With DFT (LDA), we obtain for Ge4S2SeTe (space group Pm) (+3% biaxial strain in the (001) plane) (remark: doubtful) a hole effective mass mh* harmonically averaged over directions of 0.298 mₑ.

Calculations on MnS (space group Cmc2₁) (under uniaxial strain of -2.25% in the [100] direction, other dimensions fixed) with DFT-PBE yield a mean distance to the closest neighbouring atom of 2.352 Å, a shortest S–neighbor distance in the first coordination shell of 2.352 Å and a distance from sulfur to the furthest atom in its first coordination sphere of 2.364 Å.

Calculations on ScNbO₄ (space group P-4m2) with DFT-PBE (remark: doubtful) yield a conduction-band effective mass of 0.63 mₑ.

With DFT (r2SCAN), we obtain for LaTiNO₂ (space group Pmma) a formation energy of -3.02 eV/atom.

Calculations on HfZr₂TaTe₈ (space group P2/m) with optB88-vdW yield a volume of 30.4 Å^3/atom.

Calculations on CrI₂ (space group P2₁) ([100] axis strained uniaxially by -2%) with PBE+D3(BJ) yield a net spin moment of 0.00 μB/atom.

With PBE+rVV10L, we obtain for LiPd₂As (space group Fm-3m) a min. optical phonon freq. at Γ (imag. as negative) of 106.2 cm⁻¹.

Experiment gives Nb (Im-3m) a longitudinal speed of sound of 4.92 km/s (polycrystal, 293 K), a transverse speed of sound of 2092 m/s, or 2.092 km/s (293 K) and a Debye temperature of 275 K (low-temperature value). With GFN1-xTB (tight binding), we obtain for bcc Nb an isotropic aggregate VP of 4.254 km s⁻¹, a polycrystalline shear wave velocity of 2.048 km s⁻¹ and a Debye temperature from elastic wave velocities of 256.6 K.

Calculations on InAgS (space group Pmmm) (at a pressure of 15 GPa) with PBE+D4 yield an electronic density of states near the Fermi level (within about 0.4 eV) of 0.324 states/eV per atom.

With DFT-PBE, we obtain for Mn6SnGe (space group P4/mmm) (+1% uniaxial strain along [100]) (remark: not the ground state) a cell length c of 3.554 Å, a ρ of 8.133 g cm⁻³, a mean distance to the closest neighbouring atom of 2.594 Å, a shortest Sn–neighbor distance in the first coordination shell of 2.694 Å, a distance from tin to the furthest atom in its first coordination sphere of 2.747 Å and an average strain perpendicular to the loading direction of -0.330 %.

Calculations on CoAl₃ (space group P4/mmm) ([100] axis strained uniaxially by +2.4%) with DFT-PBE (remark: without LO-TO splitting) yield a highest phonon wavenumber at q = 0 (without LO–TO splitting) of 302 cm⁻¹.

Calculations on ordered W₀.₅Mo₀.₅O₃ (space group Amm2) with DFT (LDA) (remark: doubtful) yield a conduction-band effective mass of 0.36 mₑ.

Calculations on HfTa₃Si₂Ge₂ (space group Pm) with DFT-PBEsol yield a volume of 16.3 Å^3/atom.

Calculations on Ca₃NF₃ (space group Pm-3m) with DFT-PBEsol yield a hole effective mass mh* harmonically averaged over directions of 0.638 mₑ.

Calculations on cubic AlLaO3 (space group Pm-3m) with DFT-PBEsol (remark: doubtful) yield a hole effective mass mh* harmonically averaged over directions of 0.891 mₑ.

With PET-OMat-S (machine-learned potential), we obtain for GaNiO₃ (space group R-3) (remark: not the ground state; without LO-TO splitting) a highest phonon wavenumber at q = 0 (without LO–TO splitting) of 600 cm⁻¹.

Calculations on Mn₃Co₂PtGe₆ (space group Cmmm) with PET-OMat-S (machine-learned potential) yield a K0 of 146 GPa.

With DFT (r2SCAN), we obtain for rocksalt ScS (remark: without LO-TO splitting) a highest phonon wavenumber at q = 0 (without LO–TO splitting) of 315 cm⁻¹.

Calculations on ordered Ga₀.₅Al₀.₅N (space group P3m1) with DFT-PBE yield an εs of 9.7.

With GLLB-SC, we obtain for CdHg₅Te₆ (space group C2) a conduction-band effective mass of 0.29 mₑ.

With AM05, we obtain for TaSbO₅ (space group Pm) (under uniaxial strain of +3.6% in the [010] direction, other dimensions fixed) a calculated direct band gap of 1.045 eV.

With DFT (r2SCAN), we obtain for NaGe₅ (space group P-42₁m) ([110] axis strained uniaxially by +2%) an average strain perpendicular to the loading direction of -0.246 %.

With MS2, we obtain for GaSb-I a volume of 28.5 Å^3/atom.

With DFT-PBEsol, we obtain for Mn₆Zn₂CSe (space group P4/mmm) (remark: doubtful) a formation energy of 0.46 eV/atom.

Experimentally, Sr2ZnWO6 (Fm-3m) has a = 7.956 Å (diffraction). With DFT-PBE, we obtain for cubic double perovskite Sr₂ZnWO₆ a unit cell dimension a of 8.042 Å, a ρ of 6.646 g cm⁻³, a mean distance to the closest neighbouring atom of 2.130 Å, a shortest O–neighbor distance in the first coordination shell of 1.931 Å and a distance from oxygen to the furthest atom in its first coordination sphere of 2.090 Å.

Calculations on ordered SrHf₀.₅Zr₀.₅O₃ (space group I4/m) with DFT (LDA) yield a formation energy of -3.76 eV/atom.

Calculations on ZrTiSi2 (space group Cmmm) with DFT-PBE yield a volume of 16.4 Å^3/atom.

With DFT (r2SCAN), we obtain for Ta₂Cl (space group C2/m) a volume of 17.9 Å^3/atom.

With PBE+D3(BJ), we obtain for TiSnS₄ (space group P-3m1) ((0001) biaxial strain, ε = -2.4%) a volume of 19.7 Å^3/atom.

Calculations on CdIn₂SnO₆ (space group P-6m2) with MACE-MPA-0 (machine-learned potential) yield a shear modulus (VRH average) of 16.79 GPa, a modulus of elasticity (Hill average) of 47.52 GPa, an elastic stiffness coefficient c11 of 184.3 GPa, an elastic stiffness coefficient c12 of 175.1 GPa, an elastic stiffness coefficient c13 of 60.93 GPa and an elastic stiffness coefficient c33 of 71.64 GPa.

Calculations on ordered GaTe₀.₃₇₅Se₀.₃₇₅S₀.₂₅ (space group P3m1) with DFT (LDA) yield a volume of 25.0 Å^3/atom.

Calculations on LiCa3MgB3N6 (space group R-3m) (+1.2% biaxial strain in the (0001) plane) with DFT-PBEsol yield a min. optical phonon freq. at Γ (imag. as negative) of 116.4 cm⁻¹, a mean high-frequency relative permittivity of 4.580, a mean long-wavelength refractive index of 2.140 and a birefringence (ne − no) of -0.036.